Calculated properties

Compound  Symmetry  Case  Functional  Remark  Result  experiment
ZrNb2Mo3Co7  R3m  -  PBEsol  -  electronic DOS in a window of about ±0.4 eV centered on the Fermi energy 1.274 states/eV per atom; electron spin polarization in an energy window around EF -2.45 %; maximum atom-resolved spin moment 0.597 μB  -
NiAuIn  P3m1  -  PBEsol  -  formation energy per atom -0.08 eV/atom  -
LaYAl2O6  R32  -1% biaxial strain in the (0001) plane  PBE  -  unit-cell parameter a 5.309 Å; lattice parameter c 13.06 Å; mass density 5.902 g/cm3; avg. NN distance rNN 1.991 Å; smallest first-neighbour distance of oxygen 1.896 Å; first-shell O bond distance (max.) 1.918 Å  -
Ti3C2Si  P63/mmc  +1.5% biaxial strain in the (0001) plane  PBE  -  unit-cell parameter a 3.119 Å; lattice parameter c 17.60 Å; mass density 4.386 g/cm3; avg. NN distance rNN 2.224 Å; smallest first-neighbour distance of titanium 2.106 Å; first-shell Ti bond distance (max.) 2.207 Å  unstrained Ti3C2Si (P63/mmc): a = 3.07, c = 17.67 Å; unstrained Ti3C2Si (hexagonal MAX phase, P63/mmc): density = 4.48 g/cm³ (theoretical density)
tetragonal rutile SnO2  -  -  PBEsol  -  total-energy difference E − E_P6222 -483.2 meV per atom  -
WMoS4  P-6m2  at 6 GPa  rev-vdW-DF2  -  calculated bandgap energy 0.46 eV  WMoS4 (alloy, P63/mmc) at ambient pressure: band gap = 1.4 eV (photoluminescence at ambient conditions)
rhombohedral FePd  R-3m, no. 166  -  vdW-DF-C09  -  net magnetization 1.57 Bohr magnetons per atom  Fe0.5Pd0.5 (alloy, Fm-3m): saturation moment per atom = 1.604 μB
LiAgIn2S4  I-4  -  PBEsol  -  formation energy per atom -0.70 eV/atom  -
rhombohedral ScAlN2  R-3m, no. 166  -  PBEsol  -  E − E(P4/mmm ordering) -99.07 meV per atom  -
monoclinic Cs2LaLuS4  C2/m, no. 12  -  PBE  doubtful  CBM effective mass 0.54 mₑ  -
trigonal VReS2Se2  P3m1, no. 156  constrained to the MoReS2Se2 lattice  PBE+D3(BJ)  -  electronic DOS in a window of about ±0.4 eV centered on the Fermi energy 0.651 states/eV per atom; electron spin polarization in an energy window around EF -8.09 %; maximum atom-resolved spin moment 0.562 μB  -
face-centered cubic Ir  -  -  r2SCAN  -  electronic DOS in a window of about ±0.2 eV centered on the Fermi energy 0.882 states/eV per atom; Fermi-surface average of vF 8.154 10⁵ m/s; Voigt–Reuss–Hill shear modulus 235.8 GPa; Hill Young's modulus EH 586.1 GPa; elastic constant C11 637.3 GPa; elastic constant C12 251.4 GPa  shear modulus = 214 GPa, Young's modulus = 517 GPa (polycrystal, annealed), C11 = 580 GPa (single crystal, 300 K), C12 = 242 GPa (fcc, 298 K)
hexagonal WTaTe4  P-6m2, no. 187  +3% biaxial strain in (0001), no Poisson relaxation  rev-vdW-DF2  -  electronic DOS in a window of about ±0.2 eV centered on the Fermi energy 0.523 states/eV per atom; elastic strain energy 20.58 meV per atom; average in-plane stress (tensile positive) 4.027 GPa  -
tetragonal InLiO  P4/mmm, no. 123  -  PBEsol  -  electronic DOS in a window of about ±0.2 eV centered on the Fermi energy 0.154 states/eV per atom; Fermi-surface average of vF 7.776 10⁵ m/s  -
triclinic Zn4HfGeSi2N8  P1, no. 1  -  vdW-DF-cx  doubtful  orientationally averaged effective hole mass (harmonic average) 1.786 mₑ  -
orthorhombic Pb2SnSeTe2  Imm2, no. 44  (010) biaxial strain, ε = -0.8%  r2SCAN  -  elastic strain energy 1.322 meV per atom; average in-plane stress (tensile positive) -0.772 GPa  -
Sr2MgMoO6  I4/m  -  HSEsol  -  calculated bandgap energy 3.56 eV  band gap = 2.7 eV (powder, diffuse reflectance)
AuSn2  Fm-3m  -  PBE+D3  -  electronic DOS in a window of about ±0.2 eV centered on the Fermi energy 0.547 states/eV per atom  -
cubic TiPtSi  F-43m, no. 216  (001) biaxial strain, ε = -2.4%  PBE  without LO-TO splitting  top zone-centre optical mode 305 cm⁻¹  -
orthorhombic AuNi2Sn  Ama2, no. 40  -  PBEsol  -  formation energy per atom -0.08 eV/atom  -
orthorhombic Ga2AlAs3  Imm2, no. 44  [010] axis strained uniaxially by -0.8%  GFN1-xTB (tight binding)  -  elastic strain energy 0.371 meV per atom; tension-positive uniaxial stress -0.659 GPa  -
hexagonal SnSiO4  P6_3mc, no. 186  constrained to the GeSiO4 lattice  PBEsol  -  avg. NN distance rNN 1.575 Å; average Sn-site bond length (4 nearest neighbors) 1.795 Å  -
Sn3ZnO4  -  sheet  HSE06@PBE  doubtful  electron affinity χ 2.55 eV  -
TiV2NbO8  Cmm2  -3% uniaxial strain along [001]  PET-OMat-S (machine-learned potential)  -  elastic strain energy 8.068 meV per atom; tension-positive uniaxial stress -8.077 GPa  -